First-principles data

At the DFT-r2SCAN level, GdH$_{4}$Rh$_{3}$ (space group Pm$\bar{3}$n) shows a formation energy per atom of -0.30 eV per atom.
At the DFT-HSE06 level, Na2PdS2 (space group Cmc21) shows a calculated smallest valence-to-conduction band separation at the same k-point of 2.62 eV, a crystal density of 3.58 g/cm^3 and an energy relative to competing phases of -38 meV per atom.
At the r²SCAN+U level, LiO$_{8}$V$_{4}$ (space group P1) shows a calculated energy band gap of 0.25 eV.
According to DFT-r2SCAN, AlCRh$_{3}$ (space group Pm$\bar{3}$m) has a net spin moment of 0.00 Bohr magnetons per atom.
At the DFT-HSE06 level, AuI$_{3}$Pb (space group C2/m) shows a calculated energy band gap of 2.49 eV.
According to DD-r²SCANH, β-Li$_{3}$O$_{4}$P has a calculated energy band gap of 10.63 eV. Experimentally, Li3O4P (Pnma) has an optical gap of 8.16 eV (single crystal, 293 K, optical absorption edge at K = 100 cm-1).
At the DFT-PBE level, Ta5Cu4Si4 (space group I4/m) shows a crystal density of 11.25 g/cm^3, an energy relative to competing phases of -43 meV per atom, a cohesive energy of the solid of 6.06 eV per atom and a DOS at E$_{F}$ of 0.28 per eV per atom.
According to DFT-PBE, Cl$_{3}$CsSr (space group Pnma) has a formation energy per atom of -2.34 eV per atom.
According to r²SCAN+rVV10, wolframite-type FeNbO$_{4}$ has a crystal density of 5.46 g/cm^3 and a cohesive energy of the solid of 6.29 eV per atom.
According to DFT-r2SCAN, CaMnS$_{2}$ (space group P4/nmm) has a crystal density of 2.89 g/cm^3, an energy relative to competing phases of 130 meV per atom and a cohesive energy of the solid of 4.46 eV per atom.
According to r²SCAN+rVV10, Cs$_{2}$NaSbSe$_{4}$ (space group Fddd) has a calculated energy band gap of 1.75 eV.
According to DFT-r2SCAN, LaBeAl (space group P-6m2) has a net spin moment of 0.27 Bohr magnetons per atom.
According to r²SCAN+rVV10, alphaII-O$_{5}$PV has a formation energy per atom of -2.46 eV per atom. As measured, O5PV (phase not stated) has a formation enthalpy of -1658.5 kJ/mol (298 K).
At the DFT-r2SCAN level, Ag2ZnSiO4 (space group Pc) shows a net spin moment of 0.00 Bohr magnetons per atom.
According to DFT-r2SCAN, NbNiSi (space group Pnma) has a shear modulus of 104 GPa and a Young's modulus of 270 GPa.
According to HSE06 with spin-orbit coupling, Cs$_{2}$NiSb$_{2}$ (space group Cmcm) has a difference between the direct and fundamental band gaps (HSE06+SOC) of 0.12 eV and a HSE06 energy gap without minus with spin-orbit interaction of 0.04 eV.